DFT results

1. ZnMg5O6 in P4/mmm, P = 4.5 GPa: PET-MAD-S 1.6 (machine-learned potential) volume 9.1 Å³/atom
2. Al3GaTi2 in R-3m: HSE06 volume 15.6 Å³/atom
3. Na2InI3 in Immm: WC volume 35.6 Å³/atom
4. PdRb2As2 in Cmcm: MACE-MPA-0 (machine-learned potential) volume 31.9 Å³/atom
5. TaTi2Si3 in P2/m: optB88-vdW volume 15.1 Å³/atom
6. Al4NiPt2Co in Cmmm: r2SCAN volume 12.9 Å³/atom
7. Ni2Mn in Fd-3m: HSEsol (remark: not the ground state) volume 12.1 Å³/atom
8. AgLa2Mg3 in Pmm2: r2SCAN volume 27.1 Å³/atom
9. CdAu2 in Immm: LDA volume 17.3 Å³/atom
10. BN in F-43m: PBEsol volume 5.9 Å³/atom; vs measured: volume = 5.91 Å³/atom (diffraction)
11. Nb2CuS5O in P1, +4.5% strain applied along the [010] axis: r²SCAN+rVV10 volume 21.1 Å³/atom
12. SnIn2S in I-42d: HSE06 volume 31.0 Å³/atom
13. Ti2IrCu5 in C222: rSCAN volume 13.0 Å³/atom
14. BeCaSe2 in I-42d: r2SCAN volume 22.2 Å³/atom
15. HgMgTe2 in I-42d, P = 1 GPa: PET-OMAD-S (machine-learned potential) volume 33.1 Å³/atom
16. AlSc3N4 in Pm-3m: r2SCAN volume 10.8 Å³/atom
17. Ga2In3P4As in Imm2, -0.5% biaxial strain parallel to (001): r²SCAN+rVV10 volume 23.6 Å³/atom
18. GaInB2Sb4 in Amm2: BEEF-vdW volume 25.6 Å³/atom
19. Li3Sb (lithium antimonide) in Fm-3m: PBEsol volume 17.1 Å³/atom; vs measured: volume = 17.64 Å³/atom (diffraction)
20. V4FeW3 in Im-3m: r2SCAN volume 13.8 Å³/atom
21. Al3GaInP5 in R3m: PET-MAD-S 1.6 (machine-learned potential) volume 21.5 Å³/atom
22. Si2SeS3 in P21: r²SCAN+D4 volume 24.1 Å³/atom
23. LaFrO2 in P63/mmc: PET-MAD-S 1.6 (machine-learned potential) volume 22.1 Å³/atom
24. SiP (silicon phosphide) in R-3m, -1% biaxial strain parallel to (0001): BLYP+D3 volume 21.6 Å³/atom; vs measured: unstrained SiP (Cmc21): volume = 20.64 Å³/atom (293 K, diffraction)